DFT results

| Formula | Symmetry | System | experimental value | Method | Remark | Result |
|---|---|---|---|---|---|---|
| B1 FK | - | (1 1 0) face, d_slab = 11.3 Å | bulk FK (NaCl structure, Fm-3m): band gap 11.0 eV (approximate value) | PBEsol | - | theoretical bandgap 4.8 eV |
| CuLi₂O₂ | Immm | neutral native Li interstitial, 25 atoms/cell | - | HSE06 | doubtful | theoretical widest gap in the density of states around EF 1.762 eV |
| B2 AlCo | Pm3̄m | (1 1 0) face, d_slab = 10.0 Å | - | PBE | - | surface energy 2.3 J m⁻² |
| AuCuSn₂ | P3̄m1 | (112̄0) face, d_slab = 4.2 Å | - | PBEsol | - | electronic DOS in a window of about ±0.2 eV centered on the Fermi energy 0.488 states/eV per atom |
| MgN₂Si | R3m | - | - | PBE+D3(BJ) | - | volume per atom 11 Å^3/atom |
| CuMn₄ | R3̄m | (101̄1) face, d_slab = 8.5 Å | - | r2SCAN | doubtful | E_vac − EF 4.4 eV |
| LaNaO₂ | R3̄m | - | - | SCAN | - | theoretical bandgap 4.6 eV |
| TiSnTe4 | P3m1 | Al substituting for Sn, 1 in 4 | - | rev-vdW-DF2 | doubtful: it includes the strain energy of another functional's geometry | substitutional energy -0.9 eV |
| ordered Mg₀.₅Cd₀.₅Se | R3m | (112̄0) face, d_slab = 6.5 Å | - | PBE+D3(BJ) | - | ionisation energy 5.8 eV |
| CuInTe₂ | I4̄2d | (1 1 0) face, d_slab = 8.9 Å | bulk CuInTe2 (I-42d): band gap 0.95 eV | PBEsol+D3 | - | theoretical minimum direct band gap 0.889 eV |
| N₂ScTi | Pmmn | neutral N-site vacancy (next to 4 Sc and 2 Ti), 32-site supercell, all Δμ = 0 relative to the elemental phases | - | SCAN | doubtful: it includes the strain energy of another functional's geometry | formation enthalpy 3.9 eV |
| In₄SSeTe₂ | Pm | ultrathin sheet, 2-layer slab | - | PBEsol+D3(BJ) | doubtful | ionisation energy 5.0 eV |
| CoCuPt₂ | Pmmm | neutral Cu-site vacancy, 32 atoms/cell | - | PBEsol | - | average displacement of first-nearest-neighbor atoms away from the defect site -0.026 Å; largest host-atom relaxation distance 0.039 Å |
| ordered Sn₀.₅Ge₀.₅O₂ | Cmmm | (0 1 0) face, d_slab = 9.8 Å | - | r2SCAN | - | EA 6.1 eV |
| NiPtSi₂ | Pmc2₁ | - | - | r2SCAN | - | volume per atom 13 Å^3/atom |
| CNTaTi | R3m | neutral Ti-site vacancy, 28 atoms/cell | - | PBE | - | electronic DOS in a window of about ±0.4 eV centered on the Fermi energy 0.274 states/eV per atom |
| VTa3Si4 | Pmm2 | - | - | PBE | - | electronic DOS in a window of about ±0.4 eV centered on the Fermi energy 0.432 states/eV per atom |
| InSb-IV | Cmcm | - | - | PBEsol | - | lattice parameter a 6.022 Å; b 6.236 Å; unit cell dimension c 17.28 Å |
| Cs₂S₃ | Cc | P at the S position (4-fold site), 1-in-18 replacement | - | PBE+D3 | - | total magnetic moment per cell 1 μ_B; max. atomic spin moment ms 0.200 μ_B |
| AlTaO4 | Pbcn | neutral Ta vacancy, 48-atom cell | - | PBEsol | - | total magnetic moment per cell 5 μ_B; max. atomic spin moment ms 0.686 μ_B |
| LuOs₄Sc | P6₃mc | - | - | MS2 | doubtful: it includes the strain energy of another functional's geometry | enthalpy of formation -0.3 eV per atom |
| CdSnTe₂ | R3̄m | (112̄0) face, d_slab = 8.9 Å | - | PBE | - | surface energy 0.2 J m⁻² |
| CaO₆PbTiZr | I4̄ | - | - | SevenNet-l3i5+D3(BJ) (machine-learned potential) | - | highest Γ-point phonon frequency of the simulation cell 791.2 cm^-1 |
| Cd₂P₂Sr | P3̄m1 | (0001) face, d_slab = 7.3 Å | - | PBE | - | surface energy 0.4 J m⁻² |